crystal  space group  system  theory  remark  result  expt.
SrCoRh4P2  Immm  -  DFT-r2SCAN  -  atomic volume 15 A^3/atom  -
VSn2  P6_422, #181  -  DFT-r2SCAN  doubtful  atomic volume 20 A^3/atom  VSn2 (Fddd): volume 20.24 Å³/atom (diffraction)
ordered Al0.375In0.625P  C2/m, #12  -  DFT-r2SCAN  -  formation enthalpy -0.1 eV/atom  -
Sc2PdGa3(10-10) surface  P6_3/mmc, #194  4.6 Å film  DFT-HSE06  -  electron work function 3.6 eV  -